First-principles data

1. RbMnNpBr6 (P-31c): r²SCAN+U cell volume per atom 38 Å³ per atom
2. NaBe2(BO3)F2 (C2): r²SCAN cell volume per atom 10 Å³ per atom [lab value: volume 10.66 Å³/atom (diffraction)]